How well do first-principles methods describe AgTaS3 (Cmcm)?

Volume
- expt.: 18.39 Å³/atom (diffraction)
- calculated, vdW-DF3-opt2: 18.38 Å³/atom
- calculated, GGA-PBE: 18.89 Å³/atom
- calculated, rev-vdW-DF2: 18.48 Å³/atom
- calculated, HSE: 18.68 Å³/atom
- calculated, GGA-PBEsol: 17.9 Å³/atom
- calculated, r²SCANh: 18.6 Å³/atom
- calculated, PET-OMAD-S (machine-learned potential): 17.89 Å³/atom
- calculated, r²SCAN: 18.63 Å³/atom
- calculated, r²SCAN+rVV10: 18.35 Å³/atom
- calculated, PET-OMat-S (machine-learned potential): 18.85 Å³/atom
- calculated, BEEF-vdW: 19.26 Å³/atom
- calculated, MACE-MPA-0 (machine-learned potential): 18.89 Å³/atom